NiSn(BO3)2 (R-3) by r²SCAN => calculated band gap 3.4 eV
orthorhombic Sr2TaO3N (Immm) by r²SCAN => bulk modulus 148 GPa
triclinic Ca12Ga8Al3Si12AsN36 (P1) by HSE06 => calculated band gap with spin-orbit coupling 3.56 eV
rhombohedral Sr2La2Bi3 (R-3m) by r2SCAN+rVV10 => formation energy -1.1 eV/atom
cubic KSrSb (F-43m) by r2SCAN+rVV10 => shear modulus 12 GPa, Young's modulus 32 GPa
Cs3In2B4N4 (P3m1) by r2SCAN+rVV10 => magnetic moment 0.0 μB/atom
cubic Co7Al (Fm-3m) by r²SCAN => volume 11 Å³/atom
hexagonal Zr4AsN3 (P63/mmc) by r²SCAN => magnetic moment 0.0 μB/atom
K12Cd6Te11 (Cm) by r2SCAN+rVV10 => density 3.85 g/cm³, cohesive energy 2.58 eV/atom
tetragonal Rb2CdSnTe4 (I-42m) by r2SCAN+rVV10 => bulk modulus 20 GPa
Gd7HfV7SiO32 (Fmm2) by HSE06 => density 5.64 g/cm³, energy above competing phases 22 meV/atom
rhombohedral NH4Cu3W2S8 (R3m) by HSE06+D3 => magnetic moment 0.0 μB/atom
La2Cu3O6 (Cmmm) by PBEsol => density 6.84 g/cm³, energy above competing phases 92 meV/atom, states at Fermi level 0.26 per eV per atom
triclinic Ba3V6O17(O2) (P1) by r²SCAN => bulk modulus 40 GPa
orthorhombic Y4RhSe3 (Cmmm), (0 1 0) face by r²SCAN => surface energy 0.7 J/m2
Ba4Ta2Se9 (C2/c) by r²SCAN => magnetic moment 0.0 μB/atom
tetragonal CsTi2OTe2 (P4/mmm), (0 0 1) face by r2SCAN+rVV10 => work function 1.4 eV
tetragonal RuIr2Sn7 (I4/mmm) by r²SCAN => magnetic moment 0.0 μB/atom
β-Au2CuAl by r²SCAN => bulk modulus 154 GPa
orthorhombic KSCN by r2SCAN+rVV10 => volume 20 Å³/atom [experimental value: volume 20.93 Å³/atom (diffraction)]
Ruddlesden-Popper Ba2PbO4 by r²SCAN => shear modulus 48 GPa, Young's modulus 123 GPa
monoclinic NiV2MoO9 (C2/m) by r2SCAN+U+rVV10 (remark: the magnetic order is undecided) => largest atomic moment 1.68 μB, magnetisation 0.16 T, lead of parallel spins over the best other order -1 meV per magnetic atom
monoclinic Co2GaGe (P21), (1 0 0) face by RPBE (remark: on (100), nearest to Co) => barrier to splitting gaseous H2 in RPBE 0.05 eV
monoclinic Ba7BiCu4Ir4O24 (Pc) by r2SCAN+U => calculated band gap 0.0 eV
Ca2MgGeS4 (P3m1) by r²SCAN => shear modulus 35 GPa, Young's modulus 87 GPa
rhombohedral KBa3TaO6 (R-3c) by r²SCAN => magnetic moment 0.0 μB/atom
trigonal Lu2Zn6Th2O6S7 (P3m1), (11-20) face by r²SCAN => surface energy 0.7 J/m2
hexagonal WO3 (P6mm) by r²SCAN => volume 15 Å³/atom [experimental value: WO3 (P21/c): volume 13.22 Å³/atom (diffraction)]
tetragonal Ag6GeO4(SO4) (I41/amd) by HSE06 => calculated least direct gap 0.88 eV, calculated band gap with spin-orbit coupling 0.87 eV, density 6.27 g/cm³, energy above competing phases -2 meV/atom
beta-GeSe2, interstitial hydrogen (H_i) by r2SCAN+rVV10, against HSE06's band edges => defect's deepest level, from the nearer band edge 1.02 eV, defect's donor level, below the conduction-band bottom 1.02 eV, formation energy of interstitial H⁺ at the valence-band top 0.23 eV
MgHf3Zn2Al18 (Pmmm) by r²SCAN => density 4.94 g/cm³, energy above competing phases 45 meV/atom, cohesive energy 3.88 eV/atom, states at Fermi level 0.32 per eV per atom
orthorhombic Sm4Re3Al5 (Amm2) by r²SCAN => volume 20 Å³/atom